LuAlO3 (R3c), on the lattice of InAlO3
functional: DFT (r2SCAN)
calculated lowest direct band-gap energy E_dir: 6.079 eV

SrCaSn2O6 (Fm-3m)
functional: DFT (LDA)
calculated lowest direct band-gap energy E_dir: 1.443 eV

SnO2 (P63mc), +4.5% biaxial strain in the (0001) plane, other dimensions held
functional: GW (G₀W₀@PBE)
calculated lowest direct band-gap energy E_dir: 1.776 eV
lab value: unstrained SnO2 (P42/mnm): band gap = 3.6 eV (300 K, optical)

ordered GeS0.5Se0.5 (No. 31)
functional: GW (G₀W₀@PBE)
calculated lowest direct band-gap energy E_dir: 1.415 eV
lab value: GeS0.5Se0.5 (alloy, Pnma): smallest direct gap = 1.38 eV (polarised absorption and photoreflectance)

K2NiF4-type Sr2ZrO4, -1.6% uniaxial strain along [001]
functional: DFT (LDA)
calculated lowest direct band-gap energy E_dir: 3.082 eV

ordered Ge0.5Si2.5N4 (No. 6)
functional: HSE06@PBE
calculated lowest direct band-gap energy E_dir: 5.898 eV

Li2BiVO6 (No. 146), on the lattice of Li2BiNbO6
functional: DFT-PBEsol
calculated lowest direct band-gap energy E_dir: 1.252 eV

wurtzite ZnS (P63mc), +1% biaxial strain in the (0001) plane
functional: WC
calculated lowest direct band-gap energy E_dir: 1.888 eV
lab value: unstrained ZnS (2H, P63mc): band gap = 3.91 eV (2 K, gap at Gamma)

h-BN
functional: GW (G₀W₀@PBE)
calculated lowest direct band-gap energy E_dir: 4.897 eV
lab value: BN (hexagonal (h-BN), P63/mmc): smallest direct gap = 6.45 eV (film, doped, 300 K, photocurrent excitation spectroscopy)

Li2TaNbO6 (No. 148), +2% biaxial strain in the (0001) plane
functional: DFT-PBE
calculated lowest direct band-gap energy E_dir: 2.892 eV

Hf2GeSiO8 (I-4), +3% biaxial strain in the (110) plane, other dimensions held
functional: WC
calculated lowest direct band-gap energy E_dir: 4.004 eV

cristobalite-like GeSe2 (No. 122), -2.4% uniaxial strain along [100], other dimensions held
functional: hybrid DFT (HSE06)
calculated lowest direct band-gap energy E_dir: 2.458 eV
lab value: unstrained GeSe2 (P21/c): band gap = 2.5 eV (crystalline)